Simulation summary

Compound & Space group & Case & Theory & Result & experiment \\
\hline
TiYSc2O6 & R32, rhombohedral & under 10 GPa pressure & DFT (PBE) & lattice constant a 5.477 Å; lattice constant c 13.43 Å; density 4.608 g/cm³; mean distance to the nearest neighbour 2.001 Å; shortest distance from Sc to its first shell of neighbours 2.026 Å; longest distance from Sc to its first shell of neighbours 2.100 Å & - \\
CdSnSbBi & Pmm2, orthorhombic & biaxially strained by -3% in the (100) plane & rev-vdW-DF2 & lattice constant a 4.642 Å; lattice constant b 5.395 Å; lattice constant c 4.473 Å; density 8.330 g/cm³; mean distance to the nearest neighbour 3.053 Å; shortest distance from Sn to its first shell of neighbours 3.024 Å & - \\
Ge2NPO & Cc, monoclinic & biaxially strained by +1.2% in the (001) plane & DFT (PBEsol) & lattice constant a 9.608 Å; lattice constant b 6.273 Å; lattice constant c 5.594 Å; density 4.091 g/cm³; mean distance to the nearest neighbour 1.905 Å; shortest distance from P to its first shell of neighbours 2.281 Å & - \\
Mo4S6SeTe & Pm & at 4 GPa & PBE+D3(BJ) & lattice constant a 5.478 Å; lattice constant b 3.168 Å; lattice constant c 11.95 Å; density 6.268 g/cm³; mean distance to the nearest neighbour 2.423 Å; shortest distance from Mo to its first shell of neighbours 2.377 Å & - \\
InGa3O6 & R-3, rhombohedral & - & DFT (PBE) & lattice constant a 5.187 Å; lattice constant c 27.87 Å; density 6.443 g/cm³; mean distance to the nearest neighbour 1.980 Å & - \\
LiRhPtBi & F-43m, cubic & - & DFT (PBEsol) & lattice constant a 6.391 Å; density 13.08 g/cm³; mean distance to the nearest neighbour 2.767 Å; shortest distance from Li to its first shell of neighbours 2.767 Å; longest distance from Li to its first shell of neighbours 2.767 Å & - \\
Hg2SO4 & P2/c, monoclinic & biaxially strained by -3% in the (001) plane & r²SCAN+D3(BJ) & lattice constant a 6.147 Å; lattice constant b 4.262 Å; lattice constant c 8.718 Å; density 7.249 g/cm³; mean distance to the nearest neighbour 1.679 Å; shortest distance from O to its first shell of neighbours 1.455 Å & Hg2SO4 (P2/c): a = 6.277, b = 4.429, c = 8.36 Å (single crystal, 295 K, single-crystal X-ray diffraction, on the paper's own axes) \\
Co3Ni3P2As4 & Cm, monoclinic & - & DFT (PBEsol) & lattice constant a 18.35 Å; lattice constant b 3.386 Å; lattice constant c 4.975 Å; density 7.676 g/cm³; mean distance to the nearest neighbour 2.238 Å; β of the conventional cell 90.14 ° & - \\